Simulation summary

CaMgO<sub>6</sub>Pd<sub>2</sub> (Amm2) was studied in GGA-PBEsol (remark: doubtful), where its mean electronic relative permittivity equals 9.342 and its long-wavelength refractive index (mean over directions) equals 3.057.

Within GGA-PBEsol, MgO<sub>6</sub>Sc<sub>2</sub>Si (R-3) is found to have an electron effective mass of 1.69 electron masses.

As<sub>6</sub>C<sub>6</sub>FeMn<sub>2</sub> (P-31m) was studied in mBEEF (remark: doubtful: it includes the strain energy of another functional's geometry), where its formation energy equals 1.17 eV per atom.

Within TPSS, Al<sub>3</sub>MnRh<sub>2</sub> (P4/mmm) (+2% biaxial strain in the (110) plane) is found to have a density of states within about 0.2 eV of the Fermi level of 0.310 states/eV per atom, a spin polarisation near the Fermi level of -3.35 % and a largest spin moment on one atom of 2.510 μB.

Within GGA-PBEsol, ZrReSn2S8 (zirconium rhenium tin sulfide) (C2/m) is found to have a lowest optical phonon at the zone centre (negative if imaginary) of 12.89 cm⁻¹.

Al<sub>2</sub>As<sub>3</sub>In<sub>2</sub>P (P-4m2) was studied in BEEF-vdW (remark: without LO-TO splitting), where its highest zone-center phonon equals 358 cm⁻¹.

MgAgPdZn (F-43m) was studied in HSE, where its density of states within about 0.2 eV of the Fermi level equals 0.273 states/eV per atom and its mean Fermi velocity equals 12.97 10⁵ m/s.

Within SevenNet-l3i5 (machine-learned potential), Zr3AgZn2 (P4/mmm) is found to have a volume of 19.3 Å³ per atom.

O<sub>4</sub>SiTi (I4<sub>1</sub>/a) was studied in SevenNet-0 (machine-learned potential), where its lowest optical phonon at the zone centre (negative if imaginary) equals 173.9 cm⁻¹.

TiSi3C4 (Amm2) (+1% biaxial strain in the (001) plane) was studied in GGA-PBEsol, where its energy relative to the unstrained cell equals 2.184 meV/atom and its mean in-plane stress, positive in tension equals 3.202 GPa.

Ge<sub>3</sub>In<sub>4</sub>O<sub>14</sub>Si (R-3m) was studied in HLE16, where its mean electronic relative permittivity equals 3.904, its long-wavelength refractive index (mean over directions) equals 1.976 and its birefringence (extraordinary less ordinary index) equals 0.023.

Within SCAN, MoPd4 (I4/m) (+2% biaxial strain in the (001) plane) is found to have a density of states within about 0.2 eV of the Fermi level of 0.761 states/eV per atom.

MgO<sub>3</sub>Zn<sub>2</sub> (I4/mmm) (-0.8% biaxial strain in the (001) plane) was studied in r²SCAN, where its volume equals 9.5 Å³ per atom.

Within PET-OMAD-S (machine-learned potential), LiPt<sub>2</sub>Zn<sub>3</sub>Zr<sub>3</sub> (P-62m) is found to have an elastic constant C44 of 76.64 GPa, a Poisson's ratio (Hill average) of 0.308, a longitudinal speed of sound in a polycrystal of 4.393 km/s, a transverse speed of sound in a polycrystal of 2.312 km/s and an elastic Debye temperature of 300.5 K.

MgZnO2 (R3m) (-1% biaxial strain in the (0001) plane) was studied in PBEsol+D3, where its calculated smallest direct gap equals 1.588 eV. In the lab, MgZnO2 (alloy, P63mc) shows a band gap of 4.5 eV (film).

BaF<sub>6</sub>Sn (Fm-3m) (-1.6% biaxial strain in the (001) plane) was studied in HSE, where its calculated smallest direct gap equals 8.282 eV, its energy relative to the unstrained cell equals 4.701 meV/atom and its mean in-plane stress, positive in tension equals -2.098 GPa.